1. GaAl₂P₃ (No. 156), +3% [0001] uniaxial strain: GW (G₀W₀@PBE) calculated bandgap energy 2.0 eV
2. 4H-silver, +2.4% strain along the [112̄0] axis, no transverse cell relaxation: HISS calculated bandgap energy 0.0 eV [observed: unstrained Ag (phase not stated): band gap 0 eV (a metal, no gap)]
3. scheelite-type scandium vanadate, ε_biax = -0.75% in the (001) plane: vdW-DF2 calculated bandgap energy 2.2 eV [observed: unstrained ScVO4 (I41/amd): optical gap 3.49 eV (77 K, lowest band of the luminescence excitation spectrum)]
4. InTlSe₂ (No. 160): DFT-PBEsol calculated bandgap energy 0.0 eV [observed: InTlSe2 (I4/mcm): band gap 1.22 eV (single crystal, 300 K, indirect)]
5. AlB₂N₃ (No. 8), under 8 GPa: DFT-HSE06 calculated bandgap energy 3.9 eV
6. Ca2Ga2Se5 (P-3m1): rev-vdW-DF2 calculated bandgap energy 0.0 eV
7. BeGaAlTe₄ (No. 82), ε_biax = +1.6% in the (001) plane: GW (G₀W₀@PBEsol) calculated bandgap energy 1.9 eV
8. TaIr₂B₄ (No. 71): DFT-HSE06 calculated bandgap energy 0.0 eV
9. Cd2Zn2S3Se (Pmm2): DFT-HSE06 calculated bandgap energy 2.2 eV
10. ordered VS₁.₅Te₀.₅ (No. 156): PBEsol+DMFT calculated bandgap energy 0.0 eV
11. KMgP (No. 129): M05 calculated bandgap energy 3.5 eV
12. BeCaSnSiP₄ (No. 82): DFT-PBEsol calculated bandgap energy 0.9 eV
13. Ti₆O (No. 162), +2% strain along the [112̄0] axis, no transverse cell relaxation: PBEsol+DMFT calculated bandgap energy 0.0 eV
14. CdSiS₃ (No. 148), keeping the ZnSiS₃ lattice: HSE06+D3 calculated bandgap energy 2.2 eV
15. RuPdZn₂ (No. 123): DFT-PBEsol calculated bandgap energy 0.0 eV
16. MoIr5 (Cmmm): GAM calculated bandgap energy 0.0 eV
17. Ir₄SO₃Cl₄ (No. 156): rVV10 calculated bandgap energy 0.7 eV
18. cubic perovskite strontium metasilicate, +3% [110] uniaxial strain: AM05 calculated bandgap energy 2.4 eV
19. YCoIn2 (Cmcm): PBEsol+DMFT calculated bandgap energy 0.0 eV
20. FePt₂Hg (No. 123): optB88-vdW calculated bandgap energy 0.0 eV
21. tin sesquioxide (Sn₂O₃) (No. 148), ε_biax = +2.4% in the (0001) plane: MVS calculated bandgap energy 2.5 eV
22. Co₂AlGe (No. 123), keeping the Co₂AlSi lattice: DFT-HSE06 calculated bandgap energy 0.0 eV
23. AgCuAl₂S₄ (No. 121): DFT-PBEsol calculated bandgap energy 1.3 eV
24. KTlS₂ (No. 187): TPSSh calculated bandgap energy 2.1 eV
25. yttrium oxyselenide (Y₂O₂Se) (No. 164), -2% [112̄0] uniaxial strain: GLLB-SC calculated bandgap energy 4.1 eV
26. ordered Ca₃Si₀.₅Ge₀.₅O (No. 225): SCAN0 calculated bandgap energy 1.2 eV [observed: Ca3Si0.5Ge0.5O (alloy, Pnma): band gap 0.84 eV (diffuse reflectance)]
27. CuAu-ordered copper aluminum diselenide (No. 115), +1.6% strain along the [110] axis, no transverse cell relaxation: HSE06+D3 calculated bandgap energy 2.1 eV [observed: unstrained CuAlSe2 (chalcopyrite, I-42d): band gap 2.67 eV]
28. LiTe (No. 2): r2SCAN+D3(BJ)-ATM calculated bandgap energy 0.3 eV
29. ordered Hf₁.₅Zr₀.₂₅Ti₀.₂₅Pd (No. 107): HSE03 calculated bandgap energy 0.0 eV
30. Sn₇Ge₆Pb₃ (No. 6): DFT-HSE06 calculated bandgap energy 0.0 eV
31. Ba₃SrAsSe₂I (No. 6): MS2 calculated bandgap energy 0.6 eV
32. CuAl₇ (No. 2), keeping the AgAl₇ lattice: DFT-HSE06 calculated bandgap energy 0.0 eV